{"compound": "Zr2SnC MAX phase", "space_group": "P63/mmc", "method": "HSE06", "cell volume per atom [Å³/atom]": 17.9}
{"compound": "zincblende ZnS", "space_group": "No. 216", "measured": "volume 19.84 Å³/atom (diffraction)", "method": "HSEsol", "cell volume per atom [Å³/atom]": 19.3}
{"compound": "eta-AuSn4", "space_group": "No. 68", "measured": "AuSn4 (Aea2): volume 24.84 Å³/atom (diffraction)", "method": "B3LYP", "cell volume per atom [Å³/atom]": 27.6}
{"compound": "YAg", "space_group": "No. 221", "measured": "volume 23.70 Å³/atom (diffraction)", "method": "PET-MAD (a learned potential that was trained on r²SCAN), at its own relaxed structure and not DFT's", "cell volume per atom [Å³/atom]": 24.0}
{"compound": "ScAu2", "space_group": "No. 139", "method": "r²SCAN+D3", "cell volume per atom [Å³/atom]": 18.0}
{"compound": "aragonite CaCO3", "space_group": "No. 62", "measured": "volume 11.36 Å³/atom (diffraction)", "method": "r²SCANh", "cell volume per atom [Å³/atom]": 11.2}
{"compound": "double perovskite Ca3WO6", "measured": "volume 12.91 Å³/atom (diffraction)", "method": "LDA", "cell volume per atom [Å³/atom]": 12.2}
{"compound": "Tl2TeBr6", "space_group": "No. 128", "measured": "volume 33.10 Å³/atom (diffraction)", "method": "vdW-DF2", "cell volume per atom [Å³/atom]": 36.9}
{"compound": "rocksalt CaSe", "method": "optB88-vdW", "cell volume per atom [Å³/atom]": 25.9}
{"compound": "ZnSb2O6", "space_group": "P42/mnm", "measured": "volume 11.19 Å³/atom (diffraction)", "method": "PBE", "cell volume per atom [Å³/atom]": 11.8}
{"compound": "alpha-InCl", "measured": "volume 29.56 Å³/atom (diffraction)", "method": "r²SCAN+rVV10", "cell volume per atom [Å³/atom]": 28.0}
{"compound": "B1 KH", "measured": "volume 23.15 Å³/atom (diffraction)", "method": "B3LYP", "cell volume per atom [Å³/atom]": 23.2}
{"compound": "Cs2CO3", "space_group": "No. 14", "measured": "volume 21.21 Å³/atom (diffraction)", "method": "revTPSS", "cell volume per atom [Å³/atom]": 22.1}
{"compound": "Eu2ZnGe2OS6", "space_group": "No. 113", "method": "optB88-vdW", "cell volume per atom [Å³/atom]": 22.5}
{"compound": "rocksalt LiH", "measured": "volume 8.16 Å³/atom (diffraction)", "method": "PET-MAD (a learned potential that was trained on r²SCAN), at its own relaxed structure and not DFT's", "cell volume per atom [Å³/atom]": 8.0}
{"compound": "green phase BaTm2CuO5", "measured": "volume 13.28 Å³/atom (diffraction)", "method": "PBE+D3", "cell volume per atom [Å³/atom]": 13.2}
{"compound": "Co2FeSi", "space_group": "No. 225", "method": "HSEsol", "cell volume per atom [Å³/atom]": 10.8}
{"compound": "perovskite EuMnO3", "measured": "volume 11.67 Å³/atom (diffraction)", "method": "vdW-DF2", "cell volume per atom [Å³/atom]": 12.1}
{"compound": "NaYbP2S6", "space_group": "P-1", "method": "revPBE", "cell volume per atom [Å³/atom]": 25.1}
{"compound": "CdSiP2 chalcopyrite", "method": "revTPSS", "cell volume per atom [Å³/atom]": 21.2}
{"compound": "1:2 ordered perovskite Ba3MgNb2O9", "measured": "volume 13.64 Å³/atom (diffraction)", "method": "PBE0", "cell volume per atom [Å³/atom]": 13.6}
{"compound": "antifluorite Mg2Pb", "measured": "volume 26.62 Å³/atom (diffraction)", "method": "HSE06", "cell volume per atom [Å³/atom]": 26.6}
{"compound": "HoIr", "space_group": "No. 221", "measured": "volume 19.36 Å³/atom (diffraction)", "method": "r2SCAN", "cell volume per atom [Å³/atom]": 19.5}
{"compound": "CsDyCdSe3", "space_group": "Cmcm", "measured": "volume 31.00 Å³/atom (153 K, diffraction)", "method": "BLYP", "cell volume per atom [Å³/atom]": 35.4}